DFT results

GeSi5N8 (Pm), Ga substituting for Si (site 4 of 5), 1 in 10 | DFT (LDA) (remark: doubtful: the moment doesn't fit the electron count, so bands are partly filled on this k-mesh) | calculated largest energy gap near the Fermi level: 3.856 eV | calculated highest occupied to lowest unoccupied eigenvalue gap: 0.000 eV
WZnO4(001) (P2/c), 7.5 Å film | SevenNet-l3i5 (machine-learned potential) | E_surf: 1.0 J/m2
hexagonal close-packed Li(0001), 20.0 Å film | revPBE | DOS near E_F (about ±0.2 eV): 0.473 states/eV per atom
Al2Mg3O6 (R3m), Ag_Mg center (site 2 of 3), 1 in 12 | DFT (PBEsol) | cell length a: 3.149 Å | c-axis length: 40.94 Å | average nearest-neighbor distance at the 4-coordinate dopant site: 2.145 Å | change in average atomic volume: 1.380 %
InAs, (110) film, about 11 Å thick, with Sb for the outermost As | DFT (PBEsol) | nearest-neighbor distance averaged over all atoms: 2.645 Å | separation of the outermost nuclei along the surface normal: 9.604 Å | shortest interatomic distance between a substituted site and the remainder of the film: 2.757 Å
B1 ScN(110), 9.5 Å film | DFT (PBEsol) | nearest-neighbor distance averaged over all atoms: 2.110 Å | z_max − z_min of the slab's atomic positions: 7.677 Å | minimum atomic pair distance r_min: 2.085 Å
Co2NiSi6(11-20) (P-3m1), 5.6 Å film | SevenNet-l3i5 (machine-learned potential) | E_surf: 1.6 J/m2
beta-Cu2BaS2 | DFT (PBEsol) | cell length a: 3.858 Å | c-axis length: 12.44 Å | density ρ: 5.890 g cm⁻³ | nearest-neighbor distance averaged over all atoms: 2.545 Å | minimum atomic pair distance r_min: 2.373 Å [measured: a = 3.91 Å]